DFT results

formula	symmetry	system	theory	remark	result	measured
Na2SeO	P31m	-	MACE-MPA-0 (machine-learned potential)	-	heat of formation -1.06 eV atom⁻¹	-
AgKGeF6	F-43m	with the lattice vectors of KAgSiF6	PBE0@PBE	-	calculated minimum direct band gap 4.921 eV	-
Al4P2NSb	Pmm2	-	PET-OMAD-S (machine-learned potential)	-	lowest zone-center optical phonon frequency (negative if imaginary) 71.26 cm^-1	-
Ga2NAs	R3m	-	PET-OMat-S (machine-learned potential)	-	heat of formation -0.08 eV atom⁻¹	-
HfPbO2S	P4/mmm	3 GPa	PET-MAD-S 1.6 (machine-learned potential)	-	volume per atom 17.0 Å³ per atom	-
HfMoCo4	F-43m	on the lattice of TiMoCo4	PBE	-	electronic density of states near the Fermi level (within about 0.2 eV) 1.490 states/eV per atom	-
Ni3Ru2Ta2Si8	R3m	-	MACE-MPA-0 (machine-learned potential)	-	lowest zone-center optical phonon frequency (negative if imaginary) 35.01 cm^-1	-
PtHfSi2	Pmmm	with the lattice vectors of TiPtSi2	LDA	-	electronic density of states near the Fermi level (within about 0.2 eV) 0.436 states/eV per atom; mean Fermi velocity ⟨vF⟩ 5.910 10⁵ m/s	-
Sc2CO	R-3m	-	MACE-MPA-0 (machine-learned potential)	-	volume per atom 12.1 Å³ per atom	-
ZrHf2S6	-	2D sheet	PBEsol	-	⟨dNN⟩ 2.533 Å; vertical distance between the top and bottom atoms 2.903 Å; unit-cell edge length a 3.609 Å; b lattice parameter 18.75 Å; Zr-site bond length averaged over the 6 nearest neighbours 2.547 Å	-
ZnAuMn2	P4/mmm	-	WC	-	net spin moment 0.00 μB per atom	-
ordered Na0.75Li0.25Cl	P-43m	-	LDA	-	average electron effective mass 0.46 m_0	-
Si8CGe7	C2	+1.5% biaxial strain in (001), no Poisson relaxation	PBEsol	doubtful: the gap is so narrow that the bands may be inverted	average electron effective mass 0.28 m_0	-
ScFe3Mn3Sn6	P6mm	-	SevenNet-0 (machine-learned potential)	without LO-TO splitting	highest-frequency Γ mode without LO–TO splitting 249 cm^-1	-
Mg4Bi2O9	P-3c1	-	HSE06	-	calculated minimum direct band gap 2.553 eV	-
Mo2SSe3	P3m1	-0.75% biaxial strain in the (0001) plane	LDA	-	strain energy 1.732 meV atom⁻¹; mean in-plane stress σ∥ (positive = tensile) -1.886 GPa	-
In4P3As	Cm	+0.5% biaxial strain in the (010) plane	GFN1-xTB (tight binding)	-	strain energy 0.403 meV atom⁻¹; mean in-plane stress σ∥ (positive = tensile) 0.495 GPa	-
indium orthotantalate	Cmmm	-	r²SCAN	-	volume per atom 12.4 Å³ per atom	InTaO4 (P2/c): volume = 11.98 Å³/atom (diffraction)
HgCdMgSe3	P3m1	biaxially strained by -0.8% in the (11-20) plane	LDA	doubtful: the gap is so narrow that the bands may be crossed or inverted	calculated minimum direct band gap 0.080 eV	-
ordered Ta1.5Nb0.5VN3	P321	biaxially strained by +1.6% in the (0001) plane	PET-OMat-S (machine-learned potential)	-	strain energy 10.51 meV atom⁻¹; mean in-plane stress σ∥ (positive = tensile) 9.306 GPa	-
ordered Si0.5Sn0.5	P6_3/mmc	-	PET-OMAD-S (machine-learned potential)	-	volume per atom 26.8 Å³ per atom	-
InGa3Se3S	P3m1	+2% biaxial strain in the (0001) plane, other dimensions held	PBE+D3(BJ)	-	lowest zone-center optical phonon frequency (negative if imaginary) 18.33 cm^-1	-
PtSeTe	P3m1	-	rev-vdW-DF2	-	heat of formation -0.37 eV atom⁻¹	-
WO3	P4/nmm	-	PBE	-	volume per atom 14.3 Å³ per atom	volume = 13.83 Å³/atom (diffraction)